Calculated properties

[PET-OMAD-S (machine-learned potential)] rhombohedral Na2TiWO6 [R3]: elastic stiffness coefficient c44 = 35.15 GPa, ν_VRH = 0.318, longitudinal sound speed in the polycrystalline material = 5.746 km s⁻¹, shear sound speed (polycrystalline) = 2.969 km s⁻¹, elastic Debye temperature θD = 441.5 K
[PET-OMat-S (machine-learned potential)] rhombohedral NiO [R-3m], uniaxial strain ∥ [11-20]: -1%: average volume per atom = 9.4 Å³ per atom; vs expt.: unstrained NiO (Fm-3m): volume 9.11 Å³/atom (diffraction)
[B3LYP] trigonal ScInN2 [P3m1], (0001) plane strained biaxially by +0.75%: calculated Eg (direct) = 2.926 eV
[MACE-MPA-0 (machine-learned potential)] tetragonal LaYCu2Sb4 [P4mm], uniaxial strain ∥ [100]: -1.2%: E_strain = 0.930 meV/atom, uniaxial stress σ (positive in tension) = -1.030 GPa
[DFT-PBEsol] Mo2Ni [P-3m1]: average volume per atom = 13.9 Å³ per atom
[LAK] orthorhombic TaNb2P3 [Fdd2] (remark: doubtful: it includes the strain energy of another functional's geometry): formation enthalpy = -0.98 eV atom⁻¹
[DFT-HSE06] cubic Si5Ge3 [P-43m], 1 GPa: calculated Eg (direct) = 1.022 eV
[SCAN] PbHgSSe [Pmm2], at 6 GPa: electronic density of states near the Fermi level (within about 0.2 eV) = 0.198 states/eV per atom, ⟨vF⟩ = 8.575 10⁵ m/s